Calculated properties

| formula | symmetry | case | method | remark | result | experiment |
|---|---|---|---|---|---|---|
| BaMgO2 | P4/nmm | - | AK13 | - | theoretical minimum direct band gap 4.192 eV | - |
| Sc2SnSe | R-3m | on the lattice of Sc2GeSe | HSE12 | - | lowest Γ-point phonon frequency excluding acoustic modes (imaginary reported as negative) 155.0 1/cm | - |
| MoS4Zr | Pmmn | - | GFN1-xTB (tight binding) | doubtful: it relaxed to a cell whose proportions differ from the given one's by over 8% | cell volume per atom 19.5 A^3/atom | - |
| AgNiSn | P42/mmc | - | r²SCAN | - | cell volume per atom 18.1 A^3/atom | - |
| CuNb2Sb3 | P-4m2 | +1.5% uniaxial strain along [001] | PET-MAD-S 1.6 (machine-learned potential) | - | strain energy per atom 2.122 meV per atom; uniaxial stress σ (positive in tension) 2.241 GPa | - |
| LaNbO6SrZn | P1 | - | SevenNet-0 (machine-learned potential) | - | cell volume per atom 13.3 A^3/atom | - |
| S3Se5 | P1 | at 8 GPa | LDA | - | cell volume per atom 19.7 A^3/atom | - |
| Al2Fe3GaNi3Ta3 | Imm2 | - | MS-PBEl | doubtful: it includes the strain energy of another functional's geometry | ΔH_mix relative to TaFeNiAl (F-43m) and TaFeNiGa (F-43m) -0.788 meV per atom | - |
| trihafnium tetranitride | Fd-3m | - | GW (G0W0@r2SCAN) | - | theoretical band gap 1.71 eV | Hf3N4 (cubic (c-Hf3N4), I-43d): band gap = 1.8 eV |
| Mg3RhSc2 | P4/mmm | - | r²SCAN | - | cell volume per atom 20.9 A^3/atom | - |
| Cd2SeTe | I-42d | - | r²SCAN | - | cell volume per atom 31.9 A^3/atom | - |
| B2CaSe4 | Cccm | in the unit cell of CaB2S4 | PBEsol | - | lowest Γ-point phonon frequency excluding acoustic modes (imaginary reported as negative) 55.84 1/cm | - |
| Br4Cl2Rb2Ti | I4/mmm | - | PET-OMAD-S (machine-learned potential) | - | K0 13 GPa | - |
| H2O2SSeY2 | Pm | - | r²SCAN | - | static relative permittivity 9.8 | - |
| Hg2SiS4 | I-42m | - | OFR2 | - | cell volume per atom 24.2 A^3/atom | - |
| LiCaAs | P63/mmc | - | EV93 | - | CBM effective mass 0.48 m_e | - |
| Al4AsSb3 | R-3m | at 4.5 GPa | r²SCAN | - | lowest Γ-point phonon frequency excluding acoustic modes (imaginary reported as negative) 66.50 1/cm | - |
| r-BN | R3m | -1.5% uniaxial strain along [11-20] | r2SCAN+rVV10 | - | length of lattice vector a 2.499 Å; lattice parameter c 9.676 Å; mass per unit volume 2.385 g/cm^3; average nearest-neighbor distance ⟨dNN⟩ 1.432 Å; min. B–1NN distance 1.432 Å; d_max from B to its first coordination shell 1.444 Å | unstrained BN (r-BN, R3m): a = 2.504, c = 10 Å (298 K, X-ray structural analysis); unstrained BN (rhombohedral, R3m): density = 2.25 g/cm³ |
| Mg2Zn2S3Se | P3m1 | +2% uniaxial strain along [11-20] | LDA | - | theoretical band gap 1.75 eV | - |
| Se2Te2TiW | P3m1 | in the unit cell of NbWSe2Te2 | LDA | - | density of states N(E) averaged over approximately EF ± 0.2 eV 0.377 states/eV per atom | - |
| C2SbSc4Sn | P-6m2 | - | PBEsol | - | K0 103 GPa | - |
| BrCd2ClF4Rb2 | I4mm | - | r²SCAN | - | average ε∞ 2.441; mean long-wavelength refractive index 1.562; signed birefringence (nε − nω) 0.054 | - |
| CaCl8Sr3 | Pm-3m | - | PET-OMat-S (machine-learned potential) | - | transverse elastic wave velocity in the polycrystal 2.103 km/s; Debye temperature from elastic wave velocities 230.8 K | - |
| AgAlO4Si | I-4 | - | PET-OMAD-S (machine-learned potential) | - | cell volume per atom 13.3 A^3/atom | - |
| CdGeS4Zn | I-4 | - | PBEsol | - | CBM effective mass 0.20 m_e | - |
| lithium orthophosphate | I-42m | - | PET-OMat-S (machine-learned potential) | - | shear modulus (VRH average) 43.32 GPa; Young's modulus (Voigt–Reuss–Hill average) 108.6 GPa; C11 121.3 GPa; C12 35.31 GPa; C13 61.53 GPa; C33 100.8 GPa | - |
| Au2HgS2Se2Si | Fmm2 | in the unit cell of Ag2HgSiS2Se2 | PBEsol | - | theoretical band gap 0.00 eV | - |
| CaClNaSe | R3m | - | WC | - | CBM effective mass 0.33 m_e | - |
| BF4Ga | I-42m | - | r²SCAN | without LO-TO splitting | highest optical phonon frequency at Γ 1018 1/cm | - |
| D022 Pd3V | I4/mmm | - | LDA | - | cell volume per atom 13.7 A^3/atom | volume = 14.34 Å³/atom (diffraction) |
| palladium diantimonide | Fm-3m | - | HSE06 | - | E_form -0.34 eV per atom | - |
| CdCu2SeSiTe3 | Cm | uniaxial strain ∥ [100]: -1% | HISS | - | theoretical minimum direct band gap 1.729 eV; strain energy per atom 0.582 meV per atom; uniaxial stress σ (positive in tension) -0.699 GPa | - |